Computed values

compound  symmetry  case  functional  remark  result  measured
Li$_{2}$AgAl  F$\bar{4}$3m, #216  -  rev-vdW-DF2  -  mean atomic volume 15.7 Å^3/atom  volume = 16.00 Å³/atom (diffraction)
hexagonal Laves phase HfFe$_{2}$  -  +2.25% axial strain in the [0001] direction  PBE  -  average strain perpendicular to the loading direction -0.566 %  -
rock-salt barium selenide  -  -  r2SCAN  -  mean atomic volume 36.9 Å^3/atom  volume = 35.94 Å³/atom (diffraction)
orthorhombic lanthanum titanium trioxide  -  -1.5% biaxial strain parallel to (001)  PET-OMat-S (machine-learned potential)  -  strain energy 4.047 meV/atom; average of the two in-plane principal stresses (tension taken as positive) -3.502 GPa  -
ordered P$_{2}$S$_{1.5}$Se$_{1.5}$  Cm, #8  -  r2SCAN  doubtful  electronic DOS in a window of about ±0.2 eV centered on the Fermi energy 0.072 states/eV per atom  -
Mg$_{2}$Zn$_{5}$O$_{7}$  R3m, #160  P = 4 GPa  LDA  -  computed smallest direct gap 0.998 eV  -
marcasite-type ruthenium diarsenide  Pnnm, #58  +2.4% biaxial strain parallel to (001)  GW (G₀W₀@PBE)  -  computed VBM–CBM gap 0.66 eV  unstrained RuAs2 (Pnnm): band gap = 0.8 eV
Li$_{4}$AgF$_{5}$  C2/m, #12  -  PBEsol  -  G$_{Hill}$ 15.74 GPa; isotropic Young's modulus in the Voigt–Reuss–Hill (VRH) scheme 43.21 GPa  -
NaBiO2  P21/m  -  PBE  doubtful  harmonic mean of the directional hole effective masses 2.509 mₑ  -
hexagonal diamond Si  P63/mmc  -  optB88-vdW  without LO-TO splitting  highest-frequency Γ mode without LO–TO splitting 502 cm⁻¹  highest zone-centre phonon = 516 cm⁻¹ (4-layer polytype, powder, Raman at room temperature)
Hf2TiNbN4  Imma  Imma order with 62% unlike pairs  r2SCAN  -  computed VBM–CBM gap 0.00 eV  -
BaSrTi$_{2}$O$_{6}$ (BST50)  Fm$\bar{3}$m, #225  +1.5% biaxial strain parallel to (001)  r2SCAN  -  mass density 5.470 g/cc; average nearest-neighbor distance 2.149 Å; d$_{min}$(Sr–first shell) 2.806 Å; longest Sr bond length in the first coordination shell 2.840 Å; relative change in the (001) interplanar spacing -0.954 %  -
Hf$_{5}$As$_{5}$O$_{2}$  C2/m, #12  -  SevenNet-0 (machine-learned potential)  without LO-TO splitting  highest-frequency Γ mode without LO–TO splitting 361 cm⁻¹  -
TaPtAs$_{2}$Br$_{2}$  Pm, #6  -  rev-vdW-DF2  -  electronic DOS in a window of about ±0.2 eV centered on the Fermi energy 0.370 states/eV per atom  -
ordered InSe$_{0.5}$S$_{0.5}$  P$\bar{6}$m2, #187  -  PET-OMAD-S+D3(BJ) (machine-learned potential)  -  B$_{0}$ 38 GPa  -
HgZn5Se6  Pm  -1% biaxial strain in the (001) plane  PBEsol  -  m$_{e}$* 0.06 mₑ  -